DFT results

Crystal	Space group	Case	Method	Remark	Result	lab value
In2GaAs3	Imm2	-1% biaxial strain in the (001) plane	SevenNet-l3i5 (machine-learned potential)	-	energy relative to the unstrained cell 1.322 meV/atom; mean in-plane stress, positive in tension -0.771 GPa	-
MoIrO6	P4/mmm, tetragonal	P = 5 GPa	PBE	-	lattice constant a 3.765 Å; lattice constant c 7.538 Å; density 5.970 g/cm³; mean distance to the nearest neighbour 1.879 Å; shortest distance from Mo to its first shell of neighbours 1.873 Å; longest distance from Mo to its first shell of neighbours 1.882 Å	-
CoNi3	R-3m, rhombohedral	+1.5% isotropic strain within the (0001) plane	PBEsol	-	density of states within about 0.2 eV of the Fermi level 1.288 states/eV per atom; mean Fermi velocity 2.826 10⁵ m/s; spin polarisation near the Fermi level -74.55 %; largest spin moment on one atom 1.711 μB; energy relative to the unstrained cell 7.341 meV/atom; mean in-plane stress, positive in tension 6.951 GPa	unstrained CoNi3 (Fm-3m): ordered moment 1.9 μB (for Co, neutron diffraction)
Ni2AuSn	Fm-3m	-	PBE	-	density of states at the Fermi level 0.553 states/eV per atom; mean Fermi velocity 6.520 10⁵ m/s; shear modulus (Hill average) 26.10 GPa; Young's modulus (Hill average) 73.94 GPa; elastic constant C11 155.6 GPa; elastic constant C12 143.4 GPa	-
CdZnTe2	P3m1	-	PET-OMat-S (machine-learned potential)	-	bulk modulus 37 GPa	-
ordered RuGe0.5Si0.5	P21, monoclinic	uniaxially strained by -0.8% along [001]	optB88-vdW	doubtful: the gap is so narrow that the bands may be crossed or inverted	theoretical band gap 0.14 eV	unstrained RuGe0.5Si0.5 (alloy, P213): band gap 0.2 eV (electrical transport)
Sn	Pm-3m	-	PBE	-	elastic constant C44 3.96 GPa; Poisson's ratio (Hill average) 0.372	Sn (beta (white tin), I41/amd): Poisson's ratio 0.33
rutile NiF2	P42/mnm, tetragonal	+1% isotropic strain within the (001) plane	CHGNet 0.3.0 (machine-learned potential)	-	energy relative to the unstrained cell 0.611 meV/atom; mean in-plane stress, positive in tension 0.883 GPa	-
WReS2Se2	Pm, monoclinic	+3% isotropic strain within the (001) plane	PBE+D3(BJ)	-	longest distance from S to its first shell of neighbours 2.443 Å; strain normal to the (001) plane -1.758 %	-
In2GaP3	P3m1, trigonal	-	GW (G₀W₀@PBE)	-	theoretical smallest direct gap 0.956 eV	-
YSc6InN8	C2/m, monoclinic	[001] axis strained by +2.4%, remaining dimensions unchanged	PBE	-	hole mass (harmonic mean over directions) 0.397 m_e; energy relative to the unstrained cell 6.470 meV/atom; uniaxial stress, positive in tension 7.017 GPa	-
BeSnCTe	I212121	-	r2SCAN	-	lattice constant a 5.161 Å; lattice constant b 5.219 Å; lattice constant c 11.54 Å; density 5.713 g/cm³; mean distance to the nearest neighbour 2.160 Å	-